First-principles data

Formula & Space group & System & Theory & Remark & Result & experiment \\
\hline
PtCs$_{2}$F$_{4}$Cl$_{2}$ & I4/mmm, no. 139 & -2% [001] uniaxial strain & DFT-PBEsol & - & volume 22.5 Å³/atom & - \\
La3Te2S & P-3m1 & - & DFT-PBEsol & without LO-TO splitting & top optical phonon 255 cm-1 & - \\
zinc arsenide (ZnAs) & Pbca, no. 61 & -2.4% strain along [010], no Poisson relaxation & DFT (r2SCAN) & - & calculated band gap 0.64 eV & unstrained ZnAs (Pbca): band gap = 0.9 eV (diffuse reflectance) \\
strontium aluminum oxide (SrAl$_{2}$O$_{4}$) & Fd-3m, no. 227 & - & r²SCAN+rVV10 & - & energy of formation -3.06 eV/atom & SrAl2O4 (P21): formation enthalpy = -2325 kJ/mol (298 K, Barin's thermochemical tables) \\
ZnCN$_{2}$ & I-42d, no. 122 & - & DFT (r2SCAN) & - & calculated band gap 3.86 eV & band gap = 4.32 eV (indirect gap) \\
In$_{3}$ZnAsS$_{4}$ & P1, no. 1 & - & DFT-PBEsol & - & bulk modulus 30 GPa & - \\
Al$_{2}$In intermetallic & Pmmn, no. 59 & - & hybrid DFT (HSE06) & doubtful: it includes the strain energy of another functional's geometry & energy of formation 0.14 eV/atom & - \\
TaNbMn & Imma & - & vdW-DF-cx & - & net moment 0.17 μB/atom & - \\
CdPbN2 & I-42d & - & DFT-PBEsol & - & lowest optical phonon at the zone centre (negative if imaginary) 82.81 cm⁻¹ & - \\
yttrium copper molybdenum oxide (YCuMo$_{2}$O$_{8}$) & P-1, no. 2 & - & DFT-PBEsol & - & calculated smallest direct gap 1.054 eV & - \\
ordered AgBSe$_{0.5}$Te$_{1.5}$ & C2, no. 5 & - & DFT-PBEsol & - & volume 22.0 Å³/atom & - \\
ordered Sn$_{0.2}$Ge$_{0.8}$Se$_{0.8}$Te$_{0.2}$ & R3m, no. 160 & - & mBJ & - & calculated smallest direct gap 0.698 eV & - \\
Si$_{3}$C & P-3m1, no. 164 & +3% strain along [11-20], no Poisson relaxation & HSE12s & - & lowest optical phonon at the zone centre (negative if imaginary) 88.04 cm⁻¹ & - \\
ordered Sn$_{0.25}$Si$_{0.75}$ & P-3m1, no. 164 & under an applied pressure of 3 GPa & PET-OMat-S (machine-learned potential) & - & volume 23.0 Å³/atom & - \\
YScPdPt intermetallic & Amm2, no. 38 & - & DFT (r2SCAN) & - & phonon-limited resistivity at 300 K 20.9 μΩ cm & - \\
CaInGe & P3m1 & on the lattice of BaInGe & BLYP & - & calculated band gap 0.00 eV & - \\
CN$_{6}$O & Pnma, no. 62 & under an applied pressure of 2 GPa & MACE-MPA-0+D3(BJ) (machine-learned potential) & without LO-TO splitting & top optical phonon 2226 cm-1 & - \\
Au$_{2}$AgIn$_{2}$Sn intermetallic & P-4m2, no. 115 & under biaxial strain of -1.5% in the (001) plane & DFT-PBEsol & - & volume 22.5 Å³/atom & - \\
Bi2SiO5 & Cmc21 & -0.5% biaxial strain in the (100) plane & DFT (r2SCAN) & - & lattice constant a 15.29 Å; lattice constant b 5.462 Å; lattice constant c 5.314 Å; density 7.874 g/cm³; mean distance to the nearest neighbour 1.893 Å; shortest distance from Si to its first shell of neighbours 1.609 Å & Bi2SiO5 (Cmc21): a = 15.19, c = 5.314 Å (on the paper's own axes) \\
pyrite-type GeN$_{2}$ & Pa-3, no. 205 & under biaxial strain of +1.5% in the (001) plane & DFT (r2SCAN) & - & static permittivity 15.8 & - \\
Cu$_{2}$PtNiAl$_{2}$ intermetallic & P4mm, no. 99 & - & PET-OMat-S (machine-learned potential) & doubtful: the cell is unstable against strain in DFT & elastic constant C11 119.5 GPa; elastic constant C12 160.8 GPa; elastic constant C13 144.2 GPa; elastic constant C33 198.2 GPa; elastic constant C44 91.57 GPa & - \\
rhombohedral Al$_{4}$C$_{3}$ & - & under biaxial strain of -0.75% in the (11-20) plane & hybrid DFT (HSE06) & - & calculated band gap 2.07 eV & unstrained Al4C3 (R-3m): band gap = 2.0 eV (approximate value) \\
Hf$_{2}$N$_{2}$S & I4/mmm, no. 139 & - & r²SCAN+SOC & - & volume 20.0 Å³/atom & - \\
gallium aluminum bismuth antimonide (Ga$_{3}$Al$_{2}$Bi$_{3}$Sb$_{2}$) & C2, no. 5 & - & DFT (r2SCAN) & - & volume 30.9 Å³/atom & - \\
ordered Mg$_{0.5}$Cd$_{0.5}$SnAs$_{2}$ & I-4, no. 82 & - & HLE16 & - & mean electron mass 0.06 m_e & - \\
ordered GaP$_{0.25}$As$_{0.25}$Sb$_{0.5}$ & R3m, no. 160 & under an applied pressure of 1.5 GPa & DFT (r2SCAN) & - & lowest optical phonon at the zone centre (negative if imaginary) 41.05 cm⁻¹ & - \\
yttrium germanide (YGe$_{3}$) & Cmcm, no. 63 & under biaxial strain of +0.8% in the (010) plane & MACE-MPA-0 (machine-learned potential) & - & lowest optical phonon at the zone centre (negative if imaginary) -30.20 cm⁻¹ & - \\
Cu$_{3}$Sn intermetallic & P6$_{3}$/mmc, no. 194 & +2% biaxial strain in (0001), no Poisson relaxation & DFT-PBEsol & - & lowest optical phonon at the zone centre (negative if imaginary) 78.50 cm⁻¹ & - \\
ordered In$_{0.5}$Ga$_{0.5}$Sb & R3m, no. 160 & - & DFT-PBEsol & - & volume 31.6 Å³/atom & - \\
barium tantalum fluoride (BaTa$_{2}$F$_{6}$) & P-31m, no. 162 & - & PET-MAD-S 1.6 (machine-learned potential) & doubtful: it relaxed to a cell whose proportions differ from the given one's by over 8% & volume 14.5 Å³/atom & - \\
ordered Hf$_{0.25}$Ti$_{0.75}$GaSb & I4mm, no. 107 & - & r²SCAN+rVV10 & - & density of states within about 0.4 eV of the Fermi level 0.731 states/eV per atom & - \\
ordered In$_{0.5}$AlGa$_{0.5}$PBi & Amm2, no. 38 & - & r²SCAN+D4 & - & density of states within about 0.4 eV of the Fermi level 0.066 states/eV per atom & - \\